Calculated properties

La17FeSn6O36 (space group P1, no. 1)
functional: HSE06 hybrid DFT
theoretical band gap: 2.95 eV

manganese trifluoride (space group C2/c, no. 15)
functional: r²SCAN+rVV10
remark: the magnetic order is undecided
largest atomic moment: 3.27 μB
magnetisation: 0.96 T
lead of parallel spins over the best other order: 6.6 meV per magnetic atom
lab value: ordered moment 4 μB (monoclinic, for Mn, 4.2 K)

MgZn2O3 (space group Imm2)
functional: HSE06 hybrid DFT
theoretical band gap: 3.19 eV
lab value: MgZn2O3 (alloy, P63mc): band gap 3.99 eV (film, optical transmission)

Sr9In4H (space group I4/m, no. 87)
functional: r²SCAN+rVV10
net moment: 0.00 μB per atom

beta-aluminium titanate
functional: derived from a search for surface states (r²SCAN)
share of the crystal's semilocal gap that the face keeps: 98 %

SrSmAl3O7(131) slab (space group Cmm2, no. 35)
functional: r2SCAN meta-GGA
surface energy: 1.41 J/m²

Rb4SiS4 (space group P42/nmc, no. 137)
functional: r²SCAN+rVV10
volume: 31.0 Å³ per atom

C16 Zr2Ni(101) slab (space group I4/mcm, no. 140), spin-unpolarized
functional: r2SCAN meta-GGA
work function: 3.52 eV

Ag3ScCl6 (space group R-3, no. 148)
functional: r2SCAN meta-GGA
shear modulus: 10 GPa
Young's modulus: 26 GPa

low-temperature Ag7PS6 argyrodite
functional: r2SCAN meta-GGA
remark: no self-trapped carrier was found
hole self-trapping energy: 0.00 eV

L10 NiPt(101) slab (space group P4/mmm, no. 123)
functional: r2SCAN meta-GGA
surface energy: 1.77 J/m²

LiLaTl (space group P-62m, no. 189), species: CH4
functional: r2SCAN meta-GGA
energy given off on taking up CH4: 2.85 eV per molecule
mass that the first step takes up as CH4: 0.70 %

Ba24Mn7TaO40 (space group I-4m2, no. 119)
functional: r²SCAN+U
remark: the magnetic order is undecided
largest atomic moment: 2.80 μB
magnetisation: 0.04 T
size of the spin polarisation at Fermi level: 100 %
lead of parallel spins over the best other order: -2 meV per magnetic atom

Ti3Si (space group P63/mmc), dilute Mo solute
functional: r2SCAN meta-GGA
heat of solution of Mo: 0.27 eV
heat of solution of Mo at saturation: 0.53 eV
change of volume by one atom of Mo: -1.0 Å³

Mo7ReS16 (space group Amm2, no. 38)
functional: r²SCAN+rVV10
shear modulus: 37 GPa
Young's modulus: 90 GPa

Ba2Zr3S8 (space group C2/m, no. 12)
functional: r²SCAN+rVV10
density: 3.96 g/cm³
energy above competing phases: 139 meV/atom
cohesive energy: 5.56 eV/atom

TiTa2 (space group P42/mnm, no. 136)
functional: r2SCAN meta-GGA
bulk modulus: 174 GPa

Sc6Co5Ru (space group Immm, no. 71)
functional: r2SCAN meta-GGA
theoretical band gap: 0.00 eV

BaPtTeO6(11-22) slab (space group P312, no. 149)
functional: r2SCAN meta-GGA
surface energy: 1.10 J/m²

RaTaSe3 (space group P63/mmc), (10-10) surface
functional: r²SCAN+rVV10
work function: 3.01 eV

diboron trisulfide (space group P21/c, no. 14)
functional: derived from HSE06, and from the study of self-trapping (r²SCAN+rVV10, with the carrier's self-interaction removed), with any spin-orbit correction
theoretical band gap, with any spin-orbit shift, less the depth of the self-trapped hole's level: 2.38 eV

skutterudite cobalt triphosphide(100) slab, spin-unpolarized
functional: r2SCAN meta-GGA
surface energy: 1.49 J/m²

Ba3SeO6(010) slab (space group C2/m, no. 12)
functional: r2SCAN meta-GGA
surface energy: 0.64 J/m²

YCd3 (space group Cmcm, no. 63)
functional: r²SCAN+rVV10
volume: 22.9 Å³ per atom
lab value: volume 23.13 Å³/atom (diffraction)